Simulation summary

Compound	Symmetry	measured	Theory	Remark	E_f [eV atom⁻¹]
NaAuO2	C2/m, no. 12	-	r2SCAN meta-GGA	doubtful: it includes the strain energy of another functional's geometry	-0.9
TiWN2	Pmmn, no. 59	-	HSE06 hybrid DFT	doubtful: it includes the strain energy of another functional's geometry	-1.0
FrRbCuAgTe2	C2/m	-	r2SCAN+rVV10	-	-0.7
Sr2CuCoSi2	P-4m2	-	AM05	doubtful: it includes the strain energy of another functional's geometry	-0.3
ZrMoNi2Ge4	P4mm, no. 99	-	r2SCAN+rVV10	-	-0.4
Ba3SiO	Imma	-	BEEF-vdW	-	-1.3
Ba2SnTe3	P-3m1	-	DFT (PBEsol)	-	-1.2
AgIn4	C2/m, no. 12	-	r2SCAN meta-GGA	-	0.0
WMo3Se4Te4	P3m1, no. 156	-	r2SCAN+rVV10	-	-0.5
AgZr2Sn	I4/mmm	-	DFT-LDA	-	-0.4
SrRuZn	P-6m2, no. 187	-	DFT (PBEsol)	-	0.3
Y3LuAl4	Im-3m	-	r2SCAN meta-GGA	-	-0.4
CaAuAs	P-62m, no. 189	-	PET-OMAD-S (machine-learned potential)	-	-0.8
ZrGaCd2	I4/mmm, no. 139	-	r2SCAN meta-GGA	-	-0.2
TiIr2Au	P4/mmm, no. 123	-	optB88-vdW	doubtful: it includes the strain energy of another functional's geometry	-0.5
Ta5Pt2	I4/mmm	-	DFT-LDA	doubtful: it includes the strain energy of another functional's geometry	-0.3
Rh2Zr3Cd	Fmmm, no. 69	-	r2SCAN meta-GGA	-	-0.2
C2GeSi7	R3m, no. 160	-	r2SCAN+SOC	doubtful: it includes the strain energy of another functional's geometry	0.3
CsBiSeTe	R3m	-	mBEEF	-	-0.7
SrCaZr2N4	P4mm, no. 99	-	r2SCAN+D3(BJ)-ATM	-	-1.6
Ca2HfS4	I4/mmm, no. 139	-	DFT (PBEsol)	-	-1.7
YScGe2O7	C2	-	DFT-LDA	doubtful: it includes the strain energy of another functional's geometry	-2.9
ScZr4In	Cmmm, no. 65	-	DFT-LDA	doubtful: it includes the strain energy of another functional's geometry	-0.2
YAu2	I4/mmm, no. 139	formation enthalpy = -253.8 kJ/mol (high-temperature direct synthesis calorimetry)	DFT-LDA	-	-0.9